When InCa$_4$TlLi$_2$O$_8$ (P2) is calculated with r2SCAN+rVV10, the bulk modulus B$_0$ is 116 GPa.
When Pb2ZnSi2O7 (P-421m) is calculated with DFT-r2SCAN, the bulk modulus B$_0$ is 82 GPa.
When IrCaO$_4$ (P2$_1$) is calculated with DFT-r2SCAN, the bulk modulus B$_0$ is 117 GPa.
We ran DFT-r2SCAN on BeZn$_3$Se$_4$ (P$\bar{4}$3m) and found that its bulk modulus B$_0$ is 68 GPa.
We ran DFT-r2SCAN on CuIrNi$_6$ (P$\bar{6}$m2) and found that its bulk modulus B$_0$ is 227 GPa.
When Ti$_5$Sc$_3$N$_8$ (R$\bar{3}$m) is calculated with DFT-r2SCAN, the bulk modulus B$_0$ is 264 GPa.
We ran DFT-r2SCAN on BP (boron phosphide) (P4$_2$/mnm) and found that its bulk modulus B$_0$ is 156 GPa. In the lab, BP (F-43m) shows a bulk modulus of 169 GPa.
When Bi$_3$O$_4$I (P4/mmm) is calculated with r2SCAN+rVV10, the bulk modulus B$_0$ is 72 GPa.
When SnNa$_8$Ge$_7$O$_{12}$ (R3) is calculated with DFT-r2SCAN, the bulk modulus B$_0$ is 42 GPa.
We ran DFT-r2SCAN on HgAuPd$_6$ (C2/m) and found that its bulk modulus B$_0$ is 167 GPa.
We ran DFT-r2SCAN on Ga$_{10}$Pt$_2$Ni$_3$ (P4/mbm) and found that its bulk modulus B$_0$ is 127 GPa.
When IrLi$_2$Ge (F$\bar{4}$3m) is calculated with DFT-PBEsol, the bulk modulus B$_0$ is 117 GPa.
When ScLuBa$_2$H$_2$O$_4$ (P3$_1$21) is calculated with DFT-r2SCAN, the bulk modulus B$_0$ is 95 GPa.
We ran DFT-r2SCAN on Sc$_7$Y$_3$O$_{14}$ (P1) and found that its bulk modulus B$_0$ is 180 GPa.
When Zr15Ni16Sn14Sb2 (Fmm2) is calculated with DFT-r2SCAN, the bulk modulus B$_0$ is 126 GPa.
We ran DFT-r2SCAN on MgMoO$_4$ (magnesium molybdate) (Cmcm) and found that its bulk modulus B$_0$ is 65 GPa.
When SnFeNb (F$\bar{4}$3m) is calculated with DFT-r2SCAN, the bulk modulus B$_0$ is 131 GPa.
When La$_{18}$CsO$_{27}$ (C2/m) is calculated with DFT-r2SCAN, the bulk modulus B$_0$ is 44 GPa.
When SrB$_2$Se$_4$ (Cccm) is calculated with DFT-r2SCAN, the bulk modulus B$_0$ is 40 GPa.
We ran DFT-r2SCAN on ordered Cs$_{0.75}$Li$_{0.25}$Si (Pnma) and found that its bulk modulus B$_0$ is 17 GPa.
When spinel cobalt dioxide is calculated with DFT-r2SCAN, the bulk modulus B$_0$ is 115 GPa.
When MgCN$_2$ (magnesium cyanamide) (I$\bar{4}$2d) is calculated with r2SCAN+rVV10, the bulk modulus B$_0$ is 254 GPa.
When Ca6Bi2S9 (C2/c) is calculated with r2SCAN+rVV10, the bulk modulus B$_0$ is 58 GPa.
When CuCaSF (P4/nmm) is calculated with DFT-r2SCAN, the bulk modulus B$_0$ is 83 GPa.
We ran r2SCAN+U on VAuO$_4$ (C2/c) and found that its bulk modulus B$_0$ is 23 GPa.
We ran DFT-r2SCAN on Re$_4$WC$_3$ (P$\bar{6}$m2) and found that its bulk modulus B$_0$ is 419 GPa.
When Li4Ho3ScTe8 (P3m1) is calculated with r2SCAN+rVV10, the bulk modulus B$_0$ is 33 GPa.
We ran DFT-r2SCAN on YBO$_3$ (yttrium borate) (R$\bar{3}$c) and found that its bulk modulus B$_0$ is 148 GPa. In experiments on YBO3 (monoclinic pseudo-vaterite, C2/c), the bulk modulus is 164 GPa (high-pressure powder XRD).
We ran r2SCAN+rVV10 on AgSO$_3$ (silver dithionate) (P321) and found that its bulk modulus B$_0$ is 37 GPa.
We ran r2SCAN+rVV10 on Bi$_3$PtSr$_5$ (P6$_3$/mcm) and found that its bulk modulus B$_0$ is 35 GPa.
We ran DFT-r2SCAN on AlIrHo$_4$ (F$\bar{4}$3m) and found that its bulk modulus B$_0$ is 73 GPa.
We ran DFT-r2SCAN on InMg$_6$LiS$_8$ (Fm$\bar{3}$m) and found that its bulk modulus B$_0$ is 74 GPa.